GGA-PBEsol gives ordered CaSe0.8Te0.2 [I4/m, #87] a V/N of 26.4 Å³/atom. GGA-PBEsol gives HfVAu4 [P4/mmm, #123] a V/N of 17.0 Å³/atom. rev-vdW-DF2 predicts that YFeI [C2/m, #12] has a V/N of 25.8 Å³/atom. MACE-MPA-0 (machine-learned potential) predicts that HfZrN2O [I4mm, #107] has a V/N of 17.8 Å³/atom. r²SCAN+D3(BJ) predicts that Ta5Nb4 [Fmmm, #69] has a V/N of 17.8 Å³/atom. r²SCAN gives CaAuGa [Imm2, #44] a V/N of 21.4 Å³/atom. Measurements on CaAuGa (Pnma) find a volume of 21.31 Å³/atom (diffraction). HSE predicts that CsPSSe2 [Immm, #71] has a V/N of 35.9 Å³/atom. PET-OMat-S (machine-learned potential) predicts that TaMo3W4B4 [Amm2] has a V/N of 12.5 Å³/atom. EAM (force field) gives hcp Ru [P63/mmc] a V/N of 13.6 Å³/atom. In the lab, it shows a volume of 13.57 Å³/atom (diffraction). PET-OMat-S (machine-learned potential) predicts that CrCo5Ga4 [P4/mmm, #123] has a V/N of 11.9 Å³/atom. r²SCAN gives Fe3B2 [P4/mbm] (remark: doubtful) a V/N of 8.8 Å³/atom. r²SCAN predicts that Co2Ir3Al5 [C2/m, #12] has a V/N of 12.7 Å³/atom.